We ran GFN1-xTB (tight binding) on rhombohedral In₃Ga₄P₆As [#160] (+1.5% biaxial strain in the (0001) plane) and found that its average volume per atom is 24.4 A^3/atom.
When monoclinic ordered Al₀.₅In₁.₅SnS [#5] is calculated with r2SCAN, the calculated direct gap E_g,dir is 0.386 eV.
When rhombohedral Co₃PtSi₄ [#146] (on the lattice of Co3NiSi4) is calculated with vdW-DF3-opt2, the D(E) averaged from about 0.2 eV below to about 0.2 eV above E_F is 0.396 states/eV per atom.
When orthorhombic W₂Ag [#69] is calculated with r²SCAN-L, the ΔH_f is 0.46 eV per atom.
When L12 FePt₃ is calculated with r²SCAN+rVV10 (remark: not the ground state), the D(E) averaged from about 0.2 eV below to about 0.2 eV above E_F is 0.751 states/eV per atom, the Fermi-surface average of v_F is 4.205 10⁵ m/s, the DOS spin polarization near E_F is -25.63 % and the largest local magnetic moment (spin contribution) is 3.514 μB. In the lab, it shows an ordered moment of 3.3 μB (for Fe, neutron diffraction).
When B2 TlY is calculated with r2SCAN, the D(E) averaged from about 0.2 eV below to about 0.2 eV above E_F is 0.626 states/eV per atom and the Fermi-surface average of v_F is 4.138 10⁵ m/s.
We ran HSE06 on tetragonal Ca₂Zn₂OSe₂F₂ [#139] and found that its calculated direct gap E_g,dir is 3.701 eV.
We ran r²SCAN+SOC on tetragonal CaMgIn [#139] and found that its ΔH_f is -0.37 eV per atom.
We ran r2SCAN on orthorhombic La₂AuGe [#38] and found that its average volume per atom is 27.9 A^3/atom.
We ran PET-OMat-S (machine-learned potential) on BeIn2SnAs2P2 [C2] (at 1 GPa) and found that its average volume per atom is 24.1 A^3/atom.
We ran PBEsol on BiSbTi4O11 [Cm] and found that its conduction-band effective mass is 1.34 m_0.
We ran r2SCAN on tetragonal MgPdZn₂ [#139] and found that its lowest zone-centre optic mode frequency (negative when imaginary) is 117.7 1/cm, its phonon resistivity ρ_ph perpendicular to c at T = 300 K is 6.558 micro-ohm cm, its c-axis resistivity due to electron-phonon scattering at 300 K is 11.25 micro-ohm cm, its electron-phonon interaction constant lambda is 0.279 and its mean free path l_e of conduction electrons at 300 K is 17.55 nm.
When cubic CsYRuH₆ [#216] is calculated with N12 (remark: doubtful), the conduction-band effective mass is 2.06 m_0.
When trigonal Hf₅FeS₆ [#162] is calculated with PBEsol (remark: not the ground state), the bulk modulus B is 151 GPa.
We ran rigid-ion Morse (force field) on GeSiO4 [I41md] (+1% uniaxial strain along [110]) and found that its ΔE vs. the undeformed cell is 0.941 meV atom⁻¹ and its stress along the uniaxial loading direction (positive for tension) is 3.338 GPa.
When monoclinic Sn₂OH₂ [#12] (on the lattice of Sn2OF2) is calculated with optB86b-vdW, the calculated direct gap E_g,dir is 0.425 eV.
When rhombohedral ordered In₀.₁₂₅Ga₀.₃₇₅Al₀.₅Sb [#160] is calculated with HISS, the calculated VBM–CBM gap is 1.20 eV.
When orthorhombic RuNO₂F₆ [#65] (at 3 GPa) is calculated with rVV10 (remark: doubtful: it relaxed to a cell whose proportions differ from the given one's by over 8%), the net magnetization is 0.30 Bohr magnetons per atom.
We ran rev-vdW-DF2 on cubic Au₃N [#221] and found that its lowest zone-centre optic mode frequency (negative when imaginary) is -30.83 1/cm.
When alpha-ThSi2-type LaGe2 [I41/amd] is calculated with HSE06, the average volume per atom is 23.9 A^3/atom.
When rhombohedral K₂AlTlI₆ [#146] (on the lattice of K2ScTlI6) is calculated with PBEsol, the calculated direct gap E_g,dir is 2.090 eV.
We ran SOGGA11 on tetragonal Nb₄Rh [#87] and found that its D(E) averaged from about 0.2 eV below to about 0.2 eV above E_F is 0.745 states/eV per atom.
We ran PBEsol on monoclinic BaSr₂Pb₃Se₆ [#12] and found that its transverse elastic wave velocity in the polycrystal is 2.006 km/s and its Debye characteristic temperature from elastic data is 213.7 K.
We ran HSE06 on rhombohedral MgHfN₂ [#166] and found that its calculated VBM–CBM gap is 1.85 eV.